DFT results

Formula & Symmetry & Case & Method & Calculated energy gap [eV] & lab value \\
\hline
Cd$_{4}$MgSe$_{5}$ & I$\bar{4}$m2, No. 119 & - & DFT-PBEsol & 0.81 & - \\
W$_{3}$Ru$_{8}$Al & R3m, No. 160 & fixed Nb$_{3}$Ru$_{8}$Al cell & revPBE & 0.00 & - \\
AgNi$_{2}$Al$_{3}$ & P2/m, No. 10 & - & DFT-PBEsol & 0.00 & - \\
NaV$_{2}$O$_{5}$ & Cmcm, No. 63 & - & r²SCAN0 & 1.91 & NaV2O5 (Pmmn): optical gap 0.9 eV (single crystal, 300 K, ellipsometry) \\
LiSrGaP$_{2}$ & I$\bar{4}$m2, No. 119 & - & HSE06@PBE & 1.35 & - \\
LiAgGeO$_{3}$ & Pmm2, No. 25 & uniaxial strain ∥ [001]: +1%, transverse dimensions constant & HSE06@PBE & 1.96 & - \\
LuLaRu$_{6}$Si$_{4}$ & P6/mmm, No. 191 & 1.5 GPa & DFT-PBEsol & 0.00 & - \\
WMo2C3 & P-6m2 & - & DFT (LDA) & 0.00 & - \\
BiSbSe2Te & R3m & - & GW (G0W0@PBEsol) & 0.57 & BiSbSe2Te (alloy, R-3m): band gap 0.16 eV (300 K, onset of infrared transmittance) \\
AgAsPCl & Pm, No. 6 & 1.5 GPa & DFT-PBE & 0.00 & - \\
rosiaite (PbSb$_{2}$O$_{6}$) & - & 3 GPa & HSE06@PBE & 3.03 & PbSb2O6 (P-31m) at ambient pressure: band gap 3.54 eV (powder, UV-vis diffuse reflectance) \\
α-LiAlO2 & R-3m & -1.2% biaxial strain in the (0001) plane & GW (G0W0@PBEsol) & 9.64 & - \\
cubic perovskite LiSrH$_{3}$ & - & - & HSE06@PBE & 2.87 & - \\
Mn$_{6}$AgZnN$_{2}$ & P4/mmm, No. 123 & [110] axis strained uniaxially by +1% & DFT (LDA) & 0.00 & - \\
WS2 & P63/mmc & +2.4% biaxial strain in the (0001) plane & GW (G0W0@PBE) & 1.24 & WS2 (layered van der Waals crystal, P63/mmc): band gap 1.4 eV (300 K, ionic liquid-gated ambipolar transistor transfer curves) \\
Al4SbP3 & P-43m & - & HSE06@PBE & 1.19 & - \\